CaTiO2F2 [R3m] by SevenNet-0 (machine-learned potential) → single-crystal elastic constant C44 80.78 GPa, ν (Hill average) 0.395, longitudinal sound velocity v$_l$ (polycrystalline) 6.584 km s⁻¹, transverse acoustic velocity v$_T$ in polycrystalline form 2.745 km s⁻¹, Debye temperature derived from elastic moduli 409.3 K
ZnGeN$_2$ (zinc germanium nitride) [R$\bar{3}$m, No. 166] by PBEsol → minimum optical phonon frequency ω$_{min}$ at the Γ point (imaginary modes negative) 92.24 cm^-1
ordered AlP$_{0.25}$As$_{0.5}$Sb$_{0.25}$ [Amm2, No. 38] by GFN1-xTB (tight binding) (remark: without LO-TO splitting) → highest Γ-point phonon frequency 394 cm^-1
BiSn$_2$ScO$_6$ [Imm2, No. 44] by PBE (remark: doubtful: the gap is so narrow that the bands may be inverted) → harmonic average of the effective mass of holes over crystal directions 0.920 mₑ
Ge$_2$SbAlTe$_5$ [P3m1, No. 156] by rev-vdW-DF2 → lattice parameter along the a axis 4.183 Å, unit-cell edge length c 16.93 Å, ρ$_{calc}$ 6.033 g cm⁻³, nearest-neighbor distance averaged over all atoms 2.907 Å
LaNbO$_4$ (lanthanum niobate) [P2/c, No. 13] by PBE (remark: doubtful: it includes the strain energy of another functional's geometry) → heat of formation -3.08 eV per atom
α-tungsten by LDA → atomic volume 15.4 Å3/atom; vs measured: volume = 15.85 Å³/atom (diffraction)
CSi$_2$ [C2/m, No. 12] by r2SCAN → ρ$_{calc}$ 3.229 g cm⁻³, nearest-neighbor distance averaged over all atoms 1.914 Å, lattice parameter along the a axis 14.95 Å, b-axis lattice constant 2.573 Å, unit-cell edge length c 7.315 Å, ∠(a, c) of the conventional cell 94.22 deg